Computed values

NaCr2Tc4O5F13 (C2, #5) was studied in r2SCAN+U, where its calculated band gap equals 1.12 eV. Within r2SCAN+rVV10, Hg3Cd2Te5 (mercury cadmium telluride) (R3m, #160) is found to have an average volume per atom of 34.7 Å3/atom. Within DFT-HSE06, ScAlNb2N4 (scandium aluminum niobium nitride) (P-3m1, #164) is found to have a calculated lowest direct bandgap of 1.01 eV. Within DFT-r2SCAN, ZnIn2SiN4 (Pna21, #33) is found to have a ΔHf of -0.48 eV atom⁻¹. Measurements on NaBO2 (R-3c) find a volume of 11.08 Å³/atom (diffraction). sodium metaborate (I-42d, #122) was studied in DFT-r2SCAN, where its average volume per atom equals 8.4 Å3/atom. Ag11Mg11Fe3AlO3F39 (R3, #146) was studied in DFT-r2SCAN, where its ΔHf equals -2.73 eV atom⁻¹. Li6ScMg6AlP8 (F-43m) was studied in r2SCANh, where its mass per unit volume equals 2.01 g/cc and its E_compound − E_competing phases equals 67 meV/atom. Y2AgCuO4 (yttrium silver copper oxide) (P-4m2, #115) was studied in DFT-r2SCAN, where its maximum local magnetic moment equals 0.48 μ_B, its magnetization equals 0.00 T, its unsigned degree of spin polarisation at EF equals 0.00 % and its ferromagnetic stabilization energy relative to the lowest competing magnetic order equals -39 meV per magnetic atom.